Computed values

When MnTe (hexagonal, P63/mmc) is measured, the optical gap is 1.25 eV (300 K, optical absorption and reflection). At the DFT (LDA) level, MnTe in Fm-3m, #225 (remark: not the ground state) shows a computed band gap of 0.0 eV.
According to HSE06@PBE, BaPbZr2O6 in Amm2 (at 6 GPa) has a computed band gap of 5.3 eV.
According to DFT-PBEsol, TiTaSiGe in Pmmm, #47 (+2% biaxial strain in the (001) plane, other dimensions held) has a computed band gap of 0.0 eV.
According to HSE06@PBE, Cd2Zn8S8TeSe in Pm, #6 has a computed band gap of 1.6 eV.
As measured, In0.5Ga0.5N (alloy, wurtzite, P63mc) has a band gap of 1.75 eV (film, 295 K, optical absorption). According to PBE+D3, ordered In0.5Ga0.5N in Pmc21, #26 (-1.5% uniaxial strain along [001]) has a computed band gap of 0.5 eV.
At the DFT-PBEsol level, VSe2 in P-3m1 (remark: not the ground state) shows a computed band gap of 0.0 eV.
Experiment gives CsCl (Pm-3m) a band gap of 8.1 eV. At the GW (G0W0 from PBE) level, B2 CsCl shows a computed band gap of 7.5 eV.
At the PBE0 level, HfNiSi in F-43m shows a computed band gap of 1.6 eV.
When In0.5Ga0.5P (R3m) is measured, the band gap is 1.85 eV (CuPt-ordered, 298 K, ordered alloy, smallest gap observed). At the HSE06@PBE level, CuPt-type In0.5Ga0.5P shows a computed band gap of 1.5 eV.
When SrTiO3 (perovskite) is measured, the band gap is 3.2 eV (n-type anode, band-gap light photon energy). According to GW (G0W0 from PBE), SrTiO3 in P4mm, #99 has a computed band gap of 3.4 eV.
Experiment gives CdSnO3 (Pnma) a band gap of 3.0 eV (powder). According to HSE06@PBE, CdSnO3 in C2/m has a computed band gap of 1.8 eV.
At the GW (G0W0 from PBE) level, MgBeO2 in P3m1 (+0.5% uniaxial strain along [1-100]) shows a computed band gap of 7.0 eV.
At the SCAN level, La2RuAlO6 in Fm-3m shows a computed band gap of 0.0 eV.
At the DFT-PBEsol level, Cs5Cl3Br2 in Cmmm shows a computed band gap of 4.7 eV.
At the rev-vdW-DF2 level, ordered WS1.5Se0.5 in P3m1, #156 shows a computed band gap of 0.9 eV.
According to DFT (LDA), HfVPtTe6 in P3m1, #156 has a computed band gap of 0.0 eV.
According to HSE06@PBE, a 2D sheet of InTe (on the lattice of InSe) has a computed band gap of 1.8 eV.
At the GW (G0W0 from PBE) level, InAlPSb in Pmm2, #25 shows a computed band gap of 0.7 eV.
At the r²SCAN+rVV10 level, ordered Hf0.5Zr0.5S2 in P-1, #2 (C2/m order with 33% unlike pairs) shows a computed band gap of 1.2 eV.
When WSSe (R3m) is measured, the optical gap is 1.84 eV (film, 1 layer, photoluminescence band centre). According to GLLB-SC, WSSe in R3m (at 1 GPa) has a computed band gap of 1.2 eV.
According to DFT-PBEsol, AgCu2Al2 in R3m, #160 has a computed band gap of 0.0 eV.
At the DFT-r2SCAN level, InGaPSb in P3m1, #156 (+1.6% biaxial strain in the (0001) plane) shows a computed band gap of 0.0 eV.
In the lab, ZnSnO3 (phase not stated) shows a band gap of 3.5 eV (1e+20 carriers per cm³). At the HSE06@PBE level, ZnSnO3 in R32, #155 (+1% biaxial strain in the (0001) plane) shows a computed band gap of 2.9 eV.
As measured, GaAs (phase not stated) at ambient pressure has a band gap of 1.4 eV (direct, absorption edge). According to DFT-r2SCAN, wurtzite GaAs in P63mc, #186 (at 2 GPa) has a computed band gap of 1.2 eV.
At the HSE06@PBE level, Mg2ZrSnO6 in Fm-3m shows a computed band gap of 2.4 eV.
According to r²SCAN0, ordered Al0.25Ga0.75Sb in P3m1, #156 has a computed band gap of 1.5 eV.
According to HSEsol, Pb2Cd2SnSe5 in R3m, #160 has a computed band gap of 0.6 eV.
In the lab, ZnO (F-43m) shows a band gap of 3.27 eV (zinc blende). According to DFT-r2SCAN, ZnO in F-43m, #216 has a computed band gap of 1.1 eV.
Experimentally, TaPbSe2 (P-6m2) at ambient pressure has a band gap of 0 eV (a metal, no gap). At the DFT-PBEsol level, TaPbSe2 in P-6m2, #187 (at 4 GPa) shows a computed band gap of 0.0 eV.
At the HSE06@PBE level, TaNbO5 in Pm, #6 (+1% uniaxial strain along [100]) shows a computed band gap of 3.7 eV.
At the HSE06@PBE level, InAl2P3 in P3m1 (+1% uniaxial strain along [1-100]) shows a computed band gap of 2.0 eV.
At the DFT-PBE level, Tl6Sb5Bi in P-4m2, #115 (-1% uniaxial strain along [100]) shows a computed band gap of 0.0 eV.